Relaxed structures from a DFT study of interstitial C in YF3 (Pnma)

They can include metastable forms and reference structures, such as a clean host or a free molecule. Learned potentials proposed many of the starting structures, and made any amorphous part.

A periodic cell (CF72Y24, charge -3, atomic moments summing to 0.7 μB), relaxed in r2SCAN with forces of up to 0.20 eV/Å left:
97
Lattice="6.3732 -6.8609 4.3766 -6.3732 -6.8609 -4.3766 6.3732 0 -8.7532" pbc="T T T"
F -0.106 -5.955 -10.804
Y 2.436 -8.634 -10.653
F 1.218 -7.367 -9.229
Y 5.608 -1.681 -9.052
Y 5.614 -8.589 -9.014
F 3.322 -5.276 -9.022
Y 1.031 -4.937 -9.041
F 3.401 -8.636 -8.404
F -0.98 -6.354 -8.311
F 5.333 -10.728 -8.229
F 5.412 -6.451 -8.169
F 5.38 -3.833 -8.191
F 2.116 -10.742 -7.17
F 2.119 -6.372 -7.118
F 8.553 -6.395 -7.132
F 2.183 -3.919 -7.129
F 8.559 -3.862 -7.097
F 0.047 -8.557 -6.987
F 6.541 -1.724 -6.955
F 6.514 -8.514 -6.941
Y 4.125 -11.966 -6.786
Y 4.024 -5.151 -6.823
C 8.362 -10.872 -6.67
Y 2.215 -8.481 -6.488
Y 8.757 -8.623 -6.246
F 6.249 -5.085 -6.192
F 4.125 -0.459 -6.066
F -2.069 -7.296 -5.999
F 4.183 -7.283 -6.039
F 4.194 -2.967 -6.039
F 3.846 -9.733 -5.922
F -0.232 -5.216 -5.927
F 5.856 -10.674 -5.791
F 1.083 -9.837 -4.961
F 7.372 -7.178 -4.972
F 1.101 -2.992 -4.951
F -5.269 -7.304 -4.927
F 1.094 -7.303 -4.894
F 7.43 -2.983 -4.917
F 3.106 -12.001 -4.774
F -3.257 -5.186 -4.792
F 9.398 -5.108 -4.85
Y 5.48 -8.647 -4.691
F 3.046 -5.137 -4.738
Y 5.544 -1.626 -4.736
Y -0.792 -8.574 -4.616
F 7.552 -9.456 -4.419
Y 0.92 -11.99 -4.102
F 11.564 -6.405 -4.064
Y 7.212 -5.137 -4.129
F -2.972 -8.675 -4.007
F 9.829 -8.53 -4.028
Y 0.843 -5.144 -4.043
F -0.992 -10.727 -3.867
F 5.297 -6.397 -3.868
F 5.332 -3.831 -3.878
F 3.454 -1.696 -3.892
F 3.445 -8.495 -3.788
F -1.011 -6.475 -3.758
F -0.985 -3.82 -3.785
F 5.425 -10.621 -3.534
F -4.066 -6.673 -2.837
F 8.535 -6.409 -2.786
F 2.217 -13.279 -2.72
F 2.219 -10.701 -2.744
F 2.163 -6.41 -2.683
F 2.185 -3.828 -2.719
F 0.224 -8.601 -2.572
F 0.263 -1.689 -2.608
F 6.391 -8.416 -2.455
Y -2.407 -5.081 -2.47
Y 4.062 -5.134 -2.475
Y 4.141 -12.005 -2.447
Y 8.637 -8.604 -2.117
F -0.055 -11.988 -1.876
Y 2.439 -1.704 -1.91
Y 2.424 -8.573 -1.848
F -0.049 -5.131 -1.779
F 6.267 -5.144 -1.809
F -2.036 -9.896 -1.685
F -2.047 -7.355 -1.621
F 4.252 -7.222 -1.581
F -1.963 -2.963 -1.647
F 4.305 -3.018 -1.648
F 4.241 -9.858 -1.523
F 1.089 -9.866 -0.531
F 1.092 -7.286 -0.525
F 7.544 -7.283 -0.532
F 1.113 -2.99 -0.531
F 3.087 -5.108 -0.392
Y 5.589 -8.552 -0.258
Y 0.867 -5.131 0.288
Y 0.939 -12.04 0.354
F 3.365 -8.524 0.392
F 5.417 -6.407 0.497
Y 4.091 -5.181 1.92
F 4.324 -7.327 2.588

A periodic cell (CF72Y24, charge -4), relaxed in r2SCAN with forces of up to 0.23 eV/Å left:
97
Lattice="6.3732 -6.8609 4.3766 -6.3732 -6.8609 -4.3766 6.3732 0 -8.7532" pbc="T T T"
F 2.028 -6.422 -11.451
Y 2.334 -8.606 -10.692
F 1.053 -7.357 -9.31
F 3.065 -5.118 -9.187
Y 5.52 -1.714 -9.059
Y 5.491 -8.544 -9.014
Y 0.925 -5.221 -8.556
F 3.273 -8.636 -8.46
F -1.009 -6.501 -8.262
F 5.256 -6.359 -8.33
F 5.262 -10.738 -8.231
F 5.314 -3.84 -8.194
F 8.486 -10.708 -7.164
F 2.121 -10.8 -7.149
F 0.075 -8.63 -7.09
F 2.205 -6.426 -7.144
F 8.447 -6.427 -7.071
F 2.149 -3.883 -7.112
F 8.461 -3.88 -7.149
F 6.544 -8.651 -6.992
F 6.484 -1.723 -6.976
Y 4.018 -12.008 -6.827
Y 4.039 -5.182 -6.827
F 6.264 -12.044 -6.275
Y 8.68 -8.578 -6.291
F 4.489 -7.295 -6.258
F -0.145 -5.035 -6.265
Y 2.294 -1.726 -6.3
Y 2.183 -8.649 -6.197
F 6.238 -5.155 -6.205
F 4.194 -9.863 -6.065
F -2.134 -7.295 -6.105
F 4.214 -3.007 -6.067
F 4.22 -0.451 -6.061
F 0.831 -7.042 -5.148
F 7.379 -3.055 -4.963
F 7.49 -9.875 -4.926
F -5.358 -7.271 -4.935
F 7.373 -7.319 -4.898
F 1.012 -2.984 -4.939
F 3.118 -12.085 -4.758
F 9.366 -5.18 -4.789
F 3.029 -5.111 -4.779
Y -0.828 -8.662 -4.667
F -3.311 -5.299 -4.675
Y 5.504 -1.751 -4.682
Y 5.393 -8.624 -4.628
C 1.12 -9.697 -4.537
F 3.226 -7.756 -4.368
Y 0.766 -5.103 -4.16
Y 0.8 -11.844 -4.147
F 5.536 -10.939 -4.098
Y 7.17 -5.175 -4.097
F 3.294 -1.764 -4.055
F -3.192 -8.578 -4.031
F 9.697 -8.561 -3.956
F -1.099 -6.364 -3.85
F 5.313 -6.428 -3.901
F 11.673 -6.435 -3.854
F 5.258 -3.908 -3.91
F -0.963 -3.803 -3.64
F 3.845 -9.742 -3.445
F 2.15 -13.407 -2.812
F 2.078 -3.851 -2.753
Y 2.017 -8.805 -2.678
F 8.502 -6.453 -2.735
F 1.936 -6.383 -2.74
F 6.482 -8.65 -2.644
F 0.093 -1.665 -2.559
Y 4.048 -11.944 -2.547
Y 3.929 -5.243 -2.504
Y -2.393 -5.149 -2.515
F -0.225 -8.391 -2.441
F 2.027 -11.083 -2.333
F 6.152 -5.196 -1.892
Y 2.353 -1.694 -1.934
F -0.293 -12.036 -1.786
F 4.166 -7.385 -1.786
F -2.198 -9.9 -1.671
F -2.275 -7.256 -1.659
F -0.231 -5.157 -1.748
F 4.173 -3.049 -1.732
F -2.196 -3.015 -1.586
F 4.301 -10.124 -1.264
F 0.927 -9.832 -0.601
F 7.349 -7.323 -0.623
F 1.007 -3.001 -0.572
F 0.985 -7.283 -0.482
F 2.947 -5.202 -0.465
Y 5.429 -8.548 -0.294
Y 0.835 -11.963 0.171
Y 0.804 -5.188 0.214
F 5.207 -6.436 0.483
F 5.057 -3.939 0.481
F 3.421 -8.529 0.599
Y 3.957 -5.185 1.89
F 4.194 -7.282 2.774

A periodic cell (CF72Y24, charge -2), relaxed in r2SCAN with forces of up to 0.19 eV/Å left:
97
Lattice="6.3732 -6.8609 4.3766 -6.3732 -6.8609 -4.3766 6.3732 0 -8.7532" pbc="T T T"
F 2.024 -6.405 -11.515
Y 2.314 -8.568 -10.724
F 1.029 -7.297 -9.316
F 2.99 -5.092 -9.18
Y 5.531 -1.698 -9.077
Y 5.465 -8.543 -9.004
Y 0.805 -5.135 -8.493
F 3.274 -8.597 -8.385
F 5.274 -6.367 -8.317
F 5.382 -13.274 -8.236
F 5.351 -10.732 -8.236
F -1.042 -6.465 -8.218
F 5.312 -3.839 -8.241
F 8.466 -10.721 -7.175
F 2.144 -6.393 -7.154
F 2.155 -10.744 -7.086
F 8.45 -6.443 -7.13
F 8.437 -3.872 -7.138
F 2.107 -3.841 -7.099
F 0.172 -8.633 -6.998
F 6.513 -8.549 -6.956
F 6.504 -1.738 -7
Y 4.011 -5.122 -6.869
Y 4.045 -12.02 -6.844
Y 8.714 -8.592 -6.325
Y 2.33 -1.701 -6.293
Y 2.339 -8.535 -6.238
F 4.332 -7.252 -6.198
F -0.215 -5.051 -6.225
F 6.217 -5.149 -6.2
F 6.167 -11.993 -6.112
F 4.271 -9.826 -6.082
F -2.086 -7.334 -6.056
F 4.228 -3.01 -6.054
F 4.282 -0.488 -6.107
F 0.963 -7.082 -5.084
F -5.31 -7.293 -4.97
F 7.422 -9.865 -4.936
F 7.449 -7.286 -4.927
F 1.012 -2.983 -4.931
F 7.414 -3.009 -4.942
F 3.049 -12.337 -4.828
F 9.398 -5.15 -4.781
F 3.039 -5.147 -4.787
Y 5.545 -8.539 -4.71
F -3.197 -5.275 -4.686
Y 5.534 -1.732 -4.664
Y -0.688 -8.683 -4.643
C 1.304 -9.748 -4.398
Y 0.768 -12.035 -4.063
F 3.463 -8.027 -4.103
Y 0.769 -5.1 -4.136
Y 7.215 -5.125 -4.096
F 2.756 -10.191 -4.049
F -3.066 -8.598 -4.02
F 9.699 -8.595 -3.987
F 3.329 -1.757 -4.038
F -1.205 -10.789 -3.87
F 5.283 -10.721 -3.885
F 5.383 -6.399 -3.885
F 5.304 -3.875 -3.882
F -1.119 -3.84 -3.901
F -1.043 -6.434 -3.819
F 2.147 -13.474 -2.799
F 8.516 -6.453 -2.763
F 1.992 -6.406 -2.757
F 2.128 -3.865 -2.753
F 6.483 -8.606 -2.636
F 0.092 -1.732 -2.597
Y 3.968 -12.056 -2.504
Y -2.397 -5.162 -2.5
Y 3.982 -5.216 -2.509
F -0.192 -8.438 -2.42
Y 2.082 -8.702 -2.339
F 1.893 -11.215 -2.143
Y 2.397 -1.763 -1.906
F -0.347 -12.098 -1.809
F 6.188 -5.161 -1.823
F -0.193 -5.069 -1.838
F 4.052 -9.867 -1.736
F 4.135 -7.313 -1.708
F 4.265 -3.05 -1.701
F -2.17 -3.023 -1.65
F -2.226 -9.882 -1.642
F -2.28 -7.246 -1.63
F 1.012 -7.269 -0.573
F 7.328 -7.325 -0.612
F 1.037 -3 -0.562
F 0.987 -9.738 -0.532
Y 5.427 -8.578 -0.356
F 2.978 -5.148 -0.447
Y 0.893 -11.954 0.059
Y 0.803 -5.167 0.201
F 3.394 -8.583 0.506
F 5.217 -6.463 0.488
Y 3.92 -5.161 1.874
F 4.178 -7.281 2.749

A periodic cell (CF72Y24, charge -4), relaxed in r2SCAN with forces of up to 0.30 eV/Å left:
97
Lattice="6.3732 -6.8609 4.3766 -6.3732 -6.8609 -4.3766 6.3732 0 -8.7532" pbc="T T T"
F -0.08 -6 -10.835
Y 2.45 -8.638 -10.645
F 1.224 -7.391 -9.197
Y 1.121 -4.914 -9.196
Y 5.621 -8.595 -9.004
F 3.39 -5.371 -8.985
Y 5.604 -1.64 -9.036
F 3.402 -8.629 -8.42
F -1.034 -6.368 -8.312
F 5.328 -10.713 -8.207
F 5.384 -3.83 -8.187
F 5.452 -6.461 -8.145
F 2.106 -10.751 -7.18
F 2.217 -3.897 -7.169
F 2.11 -6.351 -7.085
F 8.54 -6.381 -7.13
F 8.565 -3.853 -7.103
F 0.018 -8.554 -6.98
F 6.425 -8.541 -6.907
F 6.539 -1.736 -6.937
Y 4.123 -11.973 -6.787
Y 4.028 -5.147 -6.823
C 8.416 -10.9 -6.669
Y 2.188 -8.46 -6.532
Y 8.731 -8.747 -6.292
F 6.246 -5.067 -6.181
F 4.118 -0.465 -6.073
F 3.814 -9.683 -5.959
F -2.07 -7.301 -5.986
F 4.161 -7.259 -6.035
F 4.199 -2.963 -6.025
F -0.226 -5.211 -5.934
F 5.702 -10.787 -5.697
F 1.074 -9.84 -4.978
F 7.342 -7.192 -4.973
F 1.113 -2.993 -4.97
F -5.274 -7.295 -4.915
F 1.106 -7.311 -4.901
F 9.371 -5.095 -4.865
F 7.429 -2.987 -4.908
F 3.068 -11.993 -4.8
F -3.229 -5.205 -4.805
Y 5.452 -8.649 -4.703
F 3.049 -5.117 -4.735
Y 5.542 -1.614 -4.738
Y -0.79 -8.575 -4.611
F 7.497 -9.485 -4.45
Y 0.912 -11.986 -4.089
F 11.504 -6.39 -4.058
Y 7.208 -5.155 -4.136
Y 0.852 -5.144 -4.051
F -2.964 -8.692 -4.005
F 9.812 -8.568 -4.036
F -1.007 -10.729 -3.877
F 5.279 -6.389 -3.867
F 5.337 -3.827 -3.869
F 3.455 -1.697 -3.883
F 3.429 -8.476 -3.784
F -0.972 -6.488 -3.767
F -0.944 -3.815 -3.786
F 5.316 -10.522 -3.471
F 2.225 -10.692 -2.752
F -4.031 -6.707 -2.82
F 8.528 -6.423 -2.801
F 2.227 -13.277 -2.727
F 2.174 -6.405 -2.69
F 2.188 -3.814 -2.723
F 0.243 -8.611 -2.59
F 0.292 -1.662 -2.629
F 6.399 -8.399 -2.452
Y 4.061 -5.123 -2.476
Y 4.145 -12 -2.442
Y -2.366 -5.065 -2.421
Y 8.635 -8.606 -2.128
F -0.059 -11.986 -1.908
Y 2.432 -1.687 -1.895
Y 2.428 -8.563 -1.849
F 0.018 -5.13 -1.773
F 6.261 -5.147 -1.806
F -2.027 -9.916 -1.676
F -1.865 -2.933 -1.656
F -1.998 -7.392 -1.633
F 4.259 -7.216 -1.589
F 4.3 -3.016 -1.647
F 4.209 -9.852 -1.458
F 1.089 -9.846 -0.554
F 1.098 -7.289 -0.525
F 7.547 -7.276 -0.534
F 1.11 -2.975 -0.527
F 3.084 -5.107 -0.4
Y 5.596 -8.549 -0.254
Y 0.873 -5.124 0.296
Y 0.999 -11.966 0.421
F 3.367 -8.484 0.389
F 5.409 -6.408 0.483
Y 4.091 -5.204 1.931
F 4.323 -7.325 2.587

A periodic cell (CF72Y24, charge +1, atomic moments summing to 0.7 μB), relaxed in r2SCAN with forces of up to 0.29 eV/Å left:
97
Lattice="6.3732 -6.8609 4.3766 -6.3732 -6.8609 -4.3766 6.3732 0 -8.7532" pbc="T T T"
F 2.147 -6.418 -11.445
Y 2.354 -8.559 -10.634
F 1.008 -7.319 -9.23
F 3.041 -5.153 -9.106
Y 5.536 -1.675 -9.054
Y 5.541 -8.542 -8.96
Y 0.807 -5.149 -8.463
F 3.332 -8.536 -8.339
F -1.118 -6.399 -8.265
F 5.315 -6.387 -8.277
F 5.333 -3.832 -8.256
F 5.323 -10.691 -8.214
F 2.25 -10.694 -7.092
F 2.118 -6.475 -7.067
F 8.544 -6.382 -7.117
F 2.081 -3.885 -7.071
F 8.522 -3.829 -7.105
F 8.494 -10.698 -7.035
F 0.357 -9.482 -6.981
F 6.519 -1.661 -6.996
Y 4.031 -11.977 -6.853
F 6.527 -8.544 -6.916
Y 4.02 -5.134 -6.88
C -0.771 -8.731 -6.827
Y 8.735 -8.533 -6.297
F 6.239 -12.01 -6.175
Y 2.463 -8.56 -6.161
F -0.165 -5.142 -6.165
F 6.244 -5.141 -6.23
F 4.173 -2.961 -6.163
F 4.18 -0.395 -6.142
F 4.31 -9.828 -6.015
F 4.297 -7.268 -6.049
F -2.327 -7.175 -5.831
F 7.391 -2.986 -4.971
F 7.452 -9.841 -4.876
F 0.955 -7.281 -4.943
F 7.461 -7.26 -4.914
F -5.311 -7.241 -4.924
F 1.062 -2.952 -4.888
Y 5.448 -1.667 -4.9
F 3.024 -11.937 -4.781
F 3.024 -5.188 -4.791
F 9.424 -5.11 -4.784
F 1.042 -9.743 -4.749
F -3.332 -5.043 -4.715
Y 5.597 -8.569 -4.645
Y -0.919 -8.44 -4.266
Y 7.223 -5.103 -4.152
Y 0.827 -11.943 -4.128
Y 0.849 -5.071 -4.113
F 3.289 -1.655 -4.066
F -3.105 -8.662 -3.999
F 3.352 -8.526 -3.991
F 9.685 -8.544 -4.031
F 5.218 -3.909 -4.029
F -1.092 -10.66 -3.857
F 5.364 -6.444 -3.866
F 11.697 -6.393 -3.876
F 5.328 -10.704 -3.832
F -1.047 -6.303 -3.796
F -1.041 -3.797 -3.83
F 2.097 -13.235 -2.762
F 2.137 -10.687 -2.675
F 2.11 -6.427 -2.742
F 8.471 -6.378 -2.742
F 2.288 -3.787 -2.722
F 6.486 -8.564 -2.566
F 0.134 -1.65 -2.588
Y 4.032 -5.215 -2.549
Y 4.005 -11.976 -2.444
F 0.174 -8.532 -2.414
Y -2.358 -5.074 -2.423
Y 8.654 -8.539 -1.983
Y 2.296 -1.622 -1.97
F -0.134 -11.942 -1.81
Y 2.379 -8.571 -1.844
F -0.094 -5.08 -1.822
F 6.214 -5.081 -1.846
F 4.621 -2.845 -1.817
F -2.111 -9.809 -1.659
F 4.264 -9.831 -1.655
F -2.095 -7.301 -1.73
F 4.244 -7.276 -1.674
F -2.128 -2.957 -1.666
F 7.405 -7.243 -0.563
F 1.051 -2.946 -0.582
F 1.07 -9.822 -0.456
F 1.087 -7.254 -0.484
F 3.075 -5.053 -0.47
Y 5.541 -8.53 -0.267
Y 0.845 -11.974 0.285
Y 0.867 -5.096 0.25
F 3.337 -8.552 0.378
F 5.316 -6.369 0.505
Y 4.039 -5.112 1.921
F 4.26 -7.264 2.689

A periodic cell (CF72Y24, charge +3, atomic moments summing to 0.8 μB), relaxed in r2SCAN with forces of up to 0.28 eV/Å left:
97
Lattice="6.3732 -6.8609 4.3766 -6.3732 -6.8609 -4.3766 6.3732 0 -8.7532" pbc="T T T"
F 2.126 -6.296 -11.452
Y 2.445 -8.262 -10.688
F 0.998 -7.367 -9.253
F 3.049 -5.183 -9.142
Y 5.516 -8.637 -9.022
Y 5.531 -1.738 -8.983
Y 0.809 -5.133 -8.494
F 3.272 -8.534 -8.425
F 5.243 -10.758 -8.28
F -1.079 -6.41 -8.246
F 5.465 -6.423 -8.159
F 5.425 -3.964 -8.25
F 8.429 -6.303 -7.164
F 2.135 -10.791 -7.087
F 8.474 -10.662 -7.128
F 2.088 -6.447 -7.101
F 2.119 -3.895 -7.098
F 0.201 -8.616 -6.98
F 6.496 -8.609 -6.961
Y 3.936 -5.187 -6.965
F 8.192 -3.846 -7.039
F 6.628 -1.81 -6.915
Y 4.115 -12.026 -6.731
Y 2.358 -8.584 -6.254
Y 8.703 -8.556 -6.329
F -0.127 -5.145 -6.25
F 6.283 -11.989 -6.199
Y 2.401 -1.813 -6.238
F 4.242 -9.852 -6.081
F -2.115 -7.345 -6.097
F 4.256 -7.267 -6.091
F 6.436 -4.773 -6.111
F 4.31 -3.107 -6.01
F 4.343 -0.516 -6.014
C 7.65 -4.274 -5.894
F 7.578 -3.195 -5.062
F 1.045 -9.899 -4.913
F 7.44 -9.839 -4.9
F 1.056 -7.321 -4.884
F 7.385 -7.239 -4.94
F 1.033 -3.011 -4.935
F -5.321 -7.31 -4.839
F 3.047 -5.153 -4.769
F 9.315 -5.204 -4.795
F -3.345 -5.122 -4.766
F 3.056 -12.018 -4.728
Y 5.524 -8.613 -4.676
Y -0.843 -8.599 -4.647
Y 5.442 -1.697 -4.526
Y 0.817 -5.152 -4.203
Y 0.86 -12.025 -4.022
F -3.067 -8.579 -3.978
F 3.308 -8.559 -4.038
F -1.1 -6.414 -3.951
F -1.08 -3.832 -3.955
F 3.287 -1.777 -4.001
F 5.304 -10.728 -3.895
F 9.728 -8.631 -3.938
F 5.233 -6.455 -3.866
F -1.05 -10.742 -3.813
F 11.677 -6.436 -3.832
F 5.529 -3.925 -3.825
Y 7.192 -5.499 -3.59
F 2.136 -13.292 -2.663
F 2.144 -10.732 -2.701
F 2.075 -3.876 -2.701
F 0.084 -8.605 -2.57
F 6.577 -8.449 -2.623
F 8.697 -6.544 -2.582
F 2.038 -6.367 -2.615
Y -2.374 -5.031 -2.585
Y 3.955 -5.122 -2.505
F 0.118 -1.724 -2.542
Y 4.032 -12.008 -2.439
Y 2.349 -8.611 -1.961
F -0.204 -5.12 -2.012
Y 2.318 -1.704 -1.907
F -0.133 -12.043 -1.811
F -2.349 -9.883 -1.712
F 4.268 -9.816 -1.733
F -2.038 -7.184 -1.659
F 4.184 -7.247 -1.664
F 6.161 -5.259 -1.679
F -2.144 -2.993 -1.654
F 4.249 -3.009 -1.716
F 1.013 -9.891 -0.565
F 1.049 -7.41 -0.555
F 7.456 -7.302 -0.503
F 1.095 -3.028 -0.516
Y 5.538 -8.552 -0.295
F 3.094 -5.037 -0.33
Y 0.884 -5.262 -0.203
Y 0.806 -11.986 0.24
F 3.32 -8.563 0.376
F 5.327 -6.461 0.553
Y 4.102 -5.232 1.912
F 4.196 -7.301 2.741

A periodic cell (CF72Y24, charge -2), relaxed in r2SCAN with forces of up to 0.27 eV/Å left:
97
Lattice="6.3732 -6.8609 4.3766 -6.3732 -6.8609 -4.3766 6.3732 0 -8.7532" pbc="T T T"
F 2.222 -6.639 -11.586
Y 2.419 -8.624 -10.655
F 1.183 -7.322 -9.273
Y 5.631 -1.707 -9.059
Y 5.583 -8.566 -8.997
F 3.337 -5.308 -8.966
Y 1.068 -5.044 -8.877
F 3.38 -8.628 -8.35
F 5.313 -10.753 -8.225
F -0.989 -6.443 -8.199
F 5.407 -6.422 -8.188
F 5.384 -3.828 -8.19
F 2.14 -10.721 -7.104
F 2.143 -6.462 -7.092
F 8.576 -6.393 -7.142
F 2.157 -3.995 -7.08
F 8.543 -3.871 -7.08
F 0.157 -8.594 -6.964
F 6.546 -8.32 -6.976
Y 4.006 -12.063 -6.887
F 6.525 -1.694 -6.941
Y 4.048 -5.167 -6.789
C 8.235 -10.851 -6.558
Y 2.248 -1.79 -6.501
Y 2.348 -8.556 -6.316
F 6.04 -12.605 -6.205
F 6.773 -10.452 -6.183
Y 8.775 -8.557 -6.225
F 6.247 -5.084 -6.169
F 4.233 -9.86 -6.027
F -2.094 -7.275 -5.981
F 4.249 -7.303 -6.025
F -0.239 -5.143 -5.986
F 4.178 -2.99 -6.035
F 4.076 -0.492 -6.045
F 7.396 -7.129 -4.968
F 1.095 -9.857 -4.909
F -5.265 -7.295 -4.949
F 1.067 -7.294 -4.882
F 1.073 -3.003 -4.943
F 7.432 -2.978 -4.907
F 3.085 -11.991 -4.802
F -3.319 -5.102 -4.769
F 9.421 -5.137 -4.785
Y 5.569 -8.566 -4.664
F 3.039 -5.164 -4.721
Y 5.535 -1.645 -4.7
Y -0.801 -8.564 -4.629
F 7.643 -9.379 -4.302
Y 0.899 -12.018 -4.112
Y 7.186 -5.091 -4.109
F -2.982 -8.664 -3.992
F 3.38 -8.566 -3.959
F 9.876 -8.492 -4.01
F 11.655 -6.441 -3.995
Y 0.793 -5.143 -4.041
F -1.002 -10.728 -3.867
F 5.477 -10.731 -3.882
F 5.297 -6.409 -3.856
F 5.309 -3.834 -3.873
F 3.447 -1.723 -3.879
F -1.06 -6.449 -3.763
F -1.063 -3.824 -3.809
F 8.46 -6.434 -2.778
F 2.217 -13.279 -2.737
F 2.193 -10.721 -2.739
F 2.138 -6.429 -2.701
F 2.155 -3.844 -2.713
F 0.189 -8.597 -2.575
F 0.238 -1.708 -2.603
Y 4.126 -12.002 -2.487
F 6.343 -8.456 -2.459
Y 4.026 -5.133 -2.476
Y -2.498 -5.051 -2.425
F -0.075 -12.001 -1.869
Y 2.385 -8.591 -1.895
Y 2.427 -1.706 -1.921
F -0.111 -5.111 -1.787
F 6.252 -5.135 -1.82
F -2.063 -9.888 -1.663
F 4.276 -9.856 -1.675
F 4.294 -3.011 -1.651
F -2 -2.946 -1.666
F -2.098 -7.33 -1.615
F 4.208 -7.257 -1.619
F 1.091 -7.284 -0.556
F 1.063 -9.863 -0.522
F 7.513 -7.309 -0.543
F 1.128 -2.995 -0.521
F 3.08 -5.105 -0.4
Y 5.561 -8.568 -0.26
Y 0.875 -12.034 0.318
Y 0.86 -5.142 0.267
F 3.35 -8.596 0.38
F 5.379 -6.415 0.481
Y 4.081 -5.152 1.902
F 4.327 -7.294 2.618

A periodic cell (CF72Y24, charge -1, atomic moments summing to 0.6 μB), relaxed in r2SCAN with forces of up to 0.34 eV/Å left:
97
Lattice="6.3732 -6.8609 4.3766 -6.3732 -6.8609 -4.3766 6.3732 0 -8.7532" pbc="T T T"
F 2.074 -6.424 -11.536
Y 2.314 -8.598 -10.719
F 1.061 -7.294 -9.309
F 3.007 -5.138 -9.215
Y 5.561 -1.744 -9.064
Y 5.512 -8.551 -9.038
Y 0.848 -5.151 -8.521
F 5.288 -10.721 -8.255
F 3.323 -8.606 -8.346
F -1.067 -6.423 -8.291
F 5.338 -3.843 -8.198
F 5.324 -6.563 -7.992
F 2.118 -10.736 -7.097
F 8.455 -10.703 -7.144
F 8.548 -6.464 -7.083
F 2.14 -6.43 -7.125
F 2.135 -3.867 -7.113
F 0.147 -8.558 -6.985
F 8.517 -3.89 -7.041
Y 4.012 -12.008 -6.866
F 6.519 -8.638 -6.944
F 6.46 -1.691 -6.937
Y 4.028 -5.152 -6.847
Y 2.346 -8.584 -6.31
Y 8.726 -8.582 -6.303
F -0.163 -5.145 -6.288
Y 2.35 -1.71 -6.328
F 6.22 -12.005 -6.22
F 4.237 -9.87 -6.071
F -2.126 -7.264 -6.071
F 6.169 -5.109 -6.082
F 4.227 -0.421 -6.081
F 4.183 -7.307 -5.963
F 4.223 -2.981 -6.042
F -5.347 -7.237 -4.97
F 1.045 -9.858 -4.927
F 7.44 -9.861 -4.909
F 1.054 -7.304 -4.945
F 7.416 -7.293 -4.925
F 1.057 -2.963 -4.946
F 7.422 -2.993 -4.905
F 3.042 -11.999 -4.786
F 9.414 -5.165 -4.757
F -3.377 -5.139 -4.829
F 3.115 -5.132 -4.817
Y -0.829 -8.551 -4.652
Y 5.529 -8.582 -4.668
Y 5.532 -1.708 -4.672
Y 0.89 -5.118 -4.22
Y 0.835 -12.003 -4.123
Y 7.189 -5.143 -4.103
F 3.323 -8.647 -4.006
F 9.703 -8.585 -4.032
F -3.013 -8.532 -4
F -1.154 -3.853 -4.045
F 3.345 -1.646 -4.021
F 5.315 -10.727 -3.915
F -1.063 -6.421 -3.886
F 11.668 -6.435 -3.883
F -1.03 -10.714 -3.839
F 5.325 -6.441 -3.813
F 5.318 -3.841 -3.82
F 2.319 -3.76 -2.857
F 2.132 -13.286 -2.752
F 2.273 -6.491 -2.835
F 2.106 -10.724 -2.737
F 8.491 -6.435 -2.733
F 6.518 -8.584 -2.608
F 0.13 -8.539 -2.587
Y -2.427 -5.126 -2.627
F 0.159 -1.752 -2.588
Y 4.017 -11.99 -2.52
Y 4.028 -5.138 -2.438
Y 2.343 -8.56 -1.94
C 0.428 -4.857 -1.946
Y 2.373 -1.704 -1.93
F -0.15 -12.003 -1.826
F 4.222 -9.833 -1.754
F 6.243 -5.141 -1.804
F -2.139 -9.879 -1.669
F -2.258 -7.373 -1.684
F -2.136 -3.024 -1.714
F 4.257 -7.296 -1.633
F 4.279 -2.967 -1.633
F -0.767 -5.626 -1.323
F 1.016 -9.86 -0.57
F 7.424 -7.289 -0.558
F 1.071 -7.319 -0.516
F 1.176 -2.826 -0.365
Y 5.53 -8.585 -0.292
F 3.14 -5.13 -0.328
Y 0.786 -11.994 0.234
Y 0.869 -5.133 0.29
F 3.324 -8.604 0.368
F 5.345 -6.437 0.531
Y 4.032 -5.155 1.909
F 4.272 -7.319 2.687
